First-principles data

Crystal	Space group	System	Functional	Remark	Highest Γ-point phonon frequency [cm⁻¹]	expt.
Ag2Ba2CSe	P-6m2	-	PBE	without LO-TO splitting	191	-
AlC	P63/mmc	-	r²SCAN	without LO-TO splitting	668	-
SSeW	P-3m1	-	GFN1-xTB (tight binding)	without LO-TO splitting	426	SSeW (Janus 2H-type monolayer, P3m1): highest zone-centre phonon = 420 cm⁻¹ (monolayer, 298 K, Raman)
ordered W0.5Mo0.5Se2	P-6m2	ε_biax = +1.5% in the (0001) plane, all other strains zero	GFN1-xTB (tight binding)	without LO-TO splitting	298	-
HgZnSeTe	R3m	-3% biaxial strain in the (10-10) plane, other dimensions held	LDA	without LO-TO splitting	206	-
Al5As4Sb	R3m	-	GFN1-xTB (tight binding)	without LO-TO splitting	408	-
S8Sn3Zr	R-3m	ε_[0001] = -0.8%, uniaxial	r²SCAN+D3(BJ)-ATM	without LO-TO splitting	339	-
O5SnW	Pmn21	-	MACE-MPA-0 (machine-learned potential)	without LO-TO splitting	857	-
B2PN	-	sheet	r²SCAN	without LO-TO splitting	1254	-
BeHg3S3Te	Pmm2	-	MACE-MPA-0 (machine-learned potential)	without LO-TO splitting	432	-
CdZnSc4O8	F-43m	-	MACE-MPA-0+D3(BJ) (machine-learned potential)	without LO-TO splitting	641	-
Au4InBi	R3	-	LDA	without LO-TO splitting	216	-
vanadium diselenide	-	isolated sheet, using the NbSe2 cell parameters	PBE	without LO-TO splitting	314	-
ordered Sc0.75Al0.25N	C2/m	applied [100]–[010] shear of +6.75%	PBE	without LO-TO splitting	675	-
FeGePtSi	P21	-	PET-OMat-S (machine-learned potential)	without LO-TO splitting	398	-
AgAlCu	C2/m	-	EAM (force field)	doubtful: it relaxed to a cell whose proportions differ from the given one's by over 8%; without LO-TO splitting	272	-
CdHgTe4Zn2	R3m	-	PET-OMAD-S (machine-learned potential)	without LO-TO splitting	184	-
barium sulfide	P63/mmc	ε_[1-100] = +2.4%, uniaxial	PBEsol	without LO-TO splitting	227	unstrained BaS (Fm-3m): highest zone-centre phonon = 150 cm⁻¹ (infrared reflection TO mode)
thallium bismuth selenide	R-3m	using the TlBiS2 cell parameters	LDA	without LO-TO splitting	164	-
alpha-BeCl2	Ibam	-	rev-vdW-DF2	without LO-TO splitting	680	-
niobium disulfide	P-3m1	-	PBE+D3(BJ)	without LO-TO splitting	406	NbS2 (3-layer polytype, R3m): highest zone-centre phonon = 450 cm⁻¹ (Raman spectroscopy)
NiZn4	I4/mmm	-	PBEsol	without LO-TO splitting	249	-
HfSiC2	R3m	on the lattice of TiSiC2	PET-MAD-S 1.6 (machine-learned potential)	without LO-TO splitting	914	-
C2GaNb	P63mc	using the GaVC2 cell parameters	PBE	without LO-TO splitting	875	-
BGaP2	R3m	biaxially strained by -1.5% in the (0001) plane	r²SCAN	without LO-TO splitting	732	-
ScCu2AlO4	P-3m1	-	PBE+U+D3(BJ)-ATM	without LO-TO splitting	743	-
Ge3N4	I-43d	-	LDA	without LO-TO splitting	854	Ge3N4 (Fd-3m): highest zone-centre phonon = 856 cm⁻¹ (powder, Raman spectroscopy)
magnesium selenide	P63mc	-	PBE	without LO-TO splitting	324	-
germanium-IV	-	-	GFN1-xTB (tight binding)	without LO-TO splitting	228	Ge (diamond, Fd-3m): highest zone-centre phonon = 300.7 cm⁻¹ (single crystal, 298 K, Raman scattering)
Au2Mn	I4/mmm	-	PBE	without LO-TO splitting	174	-
Ba2Se3Te3Zr2	Amm2	-	PET-OMat-S (machine-learned potential)	without LO-TO splitting	253	-
open-framework silicon (Si24)	Cmcm	-	r²SCAN	without LO-TO splitting	536	Si (diamond cubic, Fd-3m): highest zone-centre phonon = 520 cm⁻¹ (single crystal, micro-Raman)